DFT results

With GW (G₀W₀@PBEsol), we obtain for Mg2CdZnO4 (P3m1) (at 6 GPa) a calculated smallest direct gap of 2.241 eV. Calculations on InB3P4 (No. 215) (+2.4% uniaxial strain parallel to [111]) with PBEsol0 yield a calculated smallest direct gap of 1.211 eV. Calculations on Cd2V2O7 (C2/m) (-1.2% biaxial strain in the (001) plane) with rSCAN yield a calculated smallest direct gap of 3.050 eV. With PBE, we obtain for Mg2SnSiO6 (No. 146) (under uniaxial strain of +3.6% in the [0001] direction, other dimensions fixed) a calculated smallest direct gap of 3.340 eV. Calculations on t-Se (+1% biaxial strain parallel to (0001)) with HSE06@PBE yield a calculated smallest direct gap of 1.208 eV. When unstrained Se (P3221) is measured, the smallest direct gap is 1.95 eV (at an unstated temperature). Calculations on Cu3NbSe3S (No. 160) with PBE+D3(BJ)-ATM yield a calculated smallest direct gap of 1.797 eV. Calculations on BiSbTe3 (No. 11) (+1% biaxial strain parallel to (001)) with HSE03 yield a calculated smallest direct gap of 0.304 eV. With GW (G₀W₀@PBE), we obtain for AgNO2 (No. 44) a calculated smallest direct gap of 3.551 eV. With HSE06, we obtain for B1 NaBr (+0.75% biaxial strain parallel to (111)) a calculated smallest direct gap of 5.134 eV. Experiment gives unstrained NaBr (Fm-3m) a band gap of 7.4 eV. Calculations on KCsClI (No. 123) with PBEsol yield a calculated smallest direct gap of 3.945 eV. Calculations on Cu2InAlO4 (No. 12) with r2SCAN+rVV10 yield a calculated smallest direct gap of 1.478 eV. With PBE, we obtain for Cs2SnBr3I3 (No. 42) (-1.2% biaxial strain parallel to (100)) a calculated smallest direct gap of 0.580 eV. Experimentally, unstrained Cs2SnBr3I3 (cubic, Fm-3m) has a band gap of 1.43 eV. With HSE06@PBE, we obtain for Cd3ZnSSe3 (No. 8) ((001) in-plane biaxial strain of +3%, no out-of-plane cell relaxation) a calculated smallest direct gap of 1.381 eV. With HSE06, we obtain for Ba2OS (No. 156) a calculated smallest direct gap of 3.756 eV. Calculations on Al2AsSb (No. 160) (-4.5% uniaxial strain parallel to [0001]) with HSE06@PBE yield a calculated smallest direct gap of 0.934 eV. Calculations on Cd2ZnSTe2 (No. 44) (-2% biaxial strain parallel to (001)) with PBE+D3 yield a calculated smallest direct gap of 0.466 eV.